ruthenium monosilicide (space group P-6m2, #187) | DFT-PBE (remark: without LO-TO splitting) | ω_max(Γ): 382 cm^-1
CePd2Si2 (space group I4/mmm, #139) | LDA (VWN) | magnetic moment per atom: 0.01 μB/atom
fcc copper | DFT-PBE | volume per atom: 12.1 Å³/atom [observed: volume 11.58 Å³/atom (diffraction)]
AlCoLa2O6 (space group P4/mmm, #123) | DFT-PBEsol | density of states within about 0.2 eV of the Fermi energy: 0.343 states/eV per atom | spin polarization around the Fermi energy: -73.89 %